- Pr4OsTl [F-43m]: DFT-r2SCAN mass density 8.93 g/cc, decomposition energy ΔE_d (compound minus competing phases) 21 meV per atom, electronic DOS g(E_F) 0.63 per eV per atom
- Cu2La3O6 [I4/mmm, #139]: DFT-r2SCAN bulk modulus B_0 140 GPa
- CuPN2 [I-42d], (101) surface: r2SCAN+rVV10 (remark: may be polar) surface energy σ 2.04 J/m^2
- Sb2TeSe2 [Pnma], temperature: 600, carriers: electrons, doping: 19: r2SCAN's bands with HSE06's correction to the gap (with spin-orbit coupling) calculated band-gap energy (incl. SOC) 1.21 eV
- AcO6Ta2 [P4/mmm, #123], (110)-oriented surface: r2SCAN+rVV10 work function Φ 2.14 eV
- O3Ta2Ti [P4/mmm, #123]: r2SCAN+U mass density 10.54 g/cc, decomposition energy ΔE_d (compound minus competing phases) 96 meV per atom, electronic DOS g(E_F) 0.16 per eV per atom
- O8SnTh3 [Pca21, #29]: DFT-HSE06 magnetic moment per atom 0.00 Bohr magnetons per atom
- hexagonal Li2O2 [P63/mmc, #194]: BSE on r2SCAN linear dichroism in O K-edge XAS 16.97 Mb, Bethe-Salpeter exciton binding energy E_b of the first O 1s absorption peak 5.1 eV
- 2H-MoS2: r2SCAN+rVV10 lattice contribution to the thermal conductivity along a at 300 K (Boltzmann transport, r2SCAN functional) 100.12 W/mK, κ_ph(300 K) parallel to b from the Peierls–Boltzmann equation at the r²SCAN level 100.12 W/mK, c-axis phonon thermal conductivity κ_ph at T = 300 K (Boltzmann transport equation, r²SCAN meta-GGA) 4.34 W/mK, phonon mean free path at which the normalized cumulative κ_L reaches 0.5 (BTE with r2SCAN, T = 300 K) 158.1 nm, average LTC at 300 K excluding isotope scattering, from r2SCAN Boltzmann transport calculations 81.65 W/mK, r2SCAN BTE 4ph share of heat-carrying phonon scattering at T = 300 K 1.6 % [lab value: thermal conductivity 50 W/(m K) (in the basal plane, bulk), thermal conductivity 4.75 W/(m K) (along c, 295 K, time-domain thermoreflectance)]
- Mg4PdPt [I422], spin-orbit: if heavy: the Boltzmann equation for a metal (r2SCAN, scaled by Ziman's formula, with PBEsol's spin-orbit correction) phonon-limited resistivity at 77 K from the Ziman formula (r2SCAN, including any spin-orbit correction) 2.03 μΩ cm
- BH4Pd5 [R-3m, #166]: DFT-r2SCAN V/N 9.8 A^3/atom
- CaMg2Rh [Pnma, #62], (001)-oriented surface: DFT-r2SCAN work function Φ 3.26 eV